First-principles data

## TiNiCuAl (space group P4mm), -1.2% biaxial strain in the (001) plane
DFT (LDA) results
electronic density of states near the Fermi level (within about 0.2 eV): 0.956 states/eV per atom
mean carrier speed at the Fermi energy: 3.320 10⁵ m/s
largest on-site spin moment: 0.000 Bohr magnetons

## LaAl2GaO6 (space group R3), on the lattice of InAl2GaO6
hybrid DFT (HSE06) results
computed band gap: 6.16 eV

## 8H-ZnS (space group No. 186), uniaxial [0001] strain of +4.5%
DFT-PBE results
softest optical mode frequency at q = 0 (negative if unstable): 32.98 cm-1
orientationally averaged electronic relative permittivity ε_r,∞: 5.999
orientationally averaged refractive index in the long-wavelength limit: 2.449
observed: unstrained ZnS (F-43m): refractive index = 2.37 (at 589 nm); unstrained ZnS (phase not stated): electronic permittivity = 5.07 (300 K)

## MnS (space group No. 36), uniaxial [100] strain of +1.5%
DFT (r2SCAN) results
remark: doubtful
directionally averaged hole effective mass (harmonic mean): 0.942 m_e

## In₂Al₂GaSb₅ (space group No. 5)
DFT-PBEsol results
ΔE_f: -0.10 eV/atom

## YScGaN₃ (space group No. 44), +3% (001) biaxial strain
DFT-PBEsol results
first-shell Y bond distance (max.): 2.401 angstrom
strain perpendicular to the (001) plane: -1.461 %

## CdZrCSe (space group P3m1), +2% uniaxial strain along [0001], other dimensions held
DFT-PBE results
mean nearest-neighbour (NN) spacing: 2.232 angstrom
shortest Cd–X distance (X in the first shell): 2.347 angstrom
first-shell Cd bond distance (max.): 2.347 angstrom

## Pt₂In₃ (space group No. 164)
DFT-PBE results
mean nearest-neighbour (NN) spacing: 2.763 angstrom
lattice parameter a: 4.616 angstrom
lattice parameter c: 5.633 angstrom
mean first-shell distance ⟨R⟩ for the In site: 3.007 angstrom
observed: a = 4.53, c = 5.51 Å (D5_13)